Computed values

Task: estimate the AK13 result for Li2AcBSe2S2 (Fmm2).
Answer: mean clamped-ion dielectric constant 5.064 and direction-averaged n(0) 2.250

Q: What does r2SCAN meta-GGA give for AlSc2K3Sb3H3 (R3, No. 146) (remark: doubtful)?
A: The CBM effective mass is 1.20 m0.

Q: What does HSE06 hybrid DFT give for AlGa3P4 (P-4m2, No. 115)?
A: The theoretical bandgap is 2.29 eV.

Q: What does PBEsol+D3 give for Zn2SrO3 (Immm, No. 71)?
A: The CBM effective mass is 0.27 m0.

Q: What does DFT (PBEsol) give for Y3CuSnS7 (P63)?
A: The average volume per atom is 20.5 Å³ per atom.

Task: estimate the r2SCAN meta-GGA result for Mg4Ca2Eu3Ba3 (I4/mmm, No. 139) (remark: not the ground state).
Answer: average volume per atom 41.5 Å³ per atom

Task: estimate the DFT (PBEsol) result for Zn2HgMg2S5 (R3m, No. 160).
Answer: Debye temperature derived from elastic moduli 272.7 K

Q: What does DFT (PBEsol) give for HfSnO3 (R3m, No. 160)?
A: The formation energy from the elements is -2.64 eV atom⁻¹.

Q: What does DFT (PBEsol) give for Ga3Co2Nb3 (P-62m, No. 189)?
A: The theoretical bandgap is 0.00 eV.

Q: What does PBE0 give for Pb2Cs2STe2 (C2/m, No. 12)?
A: The theoretical bandgap is 1.94 eV.

Task: estimate the r2SCAN meta-GGA result for In4AsBi3 (P-43m, No. 215) (cell parameters taken from Ga4AsBi3).
Answer: lowest optical-branch frequency at the BZ center (negative for an imaginary mode) -38.55 cm-1

Task: estimate the DFT-LDA result for Sn3GeSe4 (Cm, No. 8).
Answer: hole effective mass mh* harmonically averaged over directions 0.231 m0, ΔE_mix vs. I4/m GeSe and I4/m SnSe 4.756 meV per atom, G_Hill 7.41 GPa, Young's modulus (Voigt–Reuss–Hill average) 19.80 GPa, ω_max(Γ) of the simulation cell 229.1 cm-1 and Poisson's ratio (Hill) 0.336

Task: estimate the PET-OMAD-S+D3(BJ) (machine-learned potential) result for PbRhTiLi (F-43m, No. 216).
Answer: G_Hill 46.45 GPa, Young's modulus (Voigt–Reuss–Hill average) 125.6 GPa, elastic tensor component C11 177.1 GPa, elastic tensor component C12 123.4 GPa, elastic tensor component C44 67.09 GPa and Poisson's ratio (Hill) 0.352

Task: estimate the DFT (PBEsol) result for BaS (P63/mmc, No. 194) (remark: without LO-TO splitting).
Answer: ω_max(Γ) 250 cm-1
Experimentally, BaS (Fm-3m) has a highest zone-centre phonon of 150 cm⁻¹ (infrared reflection TO mode).

Task: estimate the DFT (PBEsol) result for PtPdCd2Ca (Cmcm, No. 63) (remark: without LO-TO splitting).
Answer: ω_max(Γ) 213 cm-1

Task: estimate the HSE06 hybrid DFT result for Al4Cu3Ru (Cmmm, No. 65).
Answer: average volume per atom 13.2 Å³ per atom

Q: What does HLE17 give for GeSi4C5 (I-4)?
A: The hole effective mass mh* harmonically averaged over directions is 0.487 m0.

Q: What does MACE-MPA-0 (machine-learned potential) give for Ga5N2P2As (Imm2, No. 44)?
A: The B0 is 88 GPa.

Task: estimate the HSE12s result for Pt3Ag (Pmmm, No. 47).
Answer: near-Fermi-level density of states (DOS, window half-width ≈ 0.2 eV) 0.800 states/eV per atom and mean carrier speed at the Fermi energy 4.505 10⁵ m/s

Task: estimate the r2SCAN meta-GGA result for La2SrBaF10 (C2, No. 5).
Answer: mean bond length at the Ba site for 8-fold coordination 2.715 Å and mean bond length at the Sr site for 8-fold coordination 2.617 Å

Q: What does r2SCAN meta-GGA give for SnAl6ZnN8 (P-42m, No. 111) (remark: doubtful)?
A: The hole effective mass mh* harmonically averaged over directions is 1.115 m0.

Q: What does r2SCAN meta-GGA give for Sr2HfSe4 (Pbam)?
A: The hole effective mass mh* harmonically averaged over directions is 0.501 m0.

Task: estimate the PET-MAD-S 1.6 (machine-learned potential) result for cristobalite-type PNO (I212121, No. 24) (remark: without LO-TO splitting).
Answer: ω_max(Γ) 1249 cm-1

Task: estimate the HISS+SOC result for Ag4PdSr (P-6m2, No. 187).
Answer: near-Fermi-level density of states (DOS, window half-width ≈ 0.2 eV) 0.259 states/eV per atom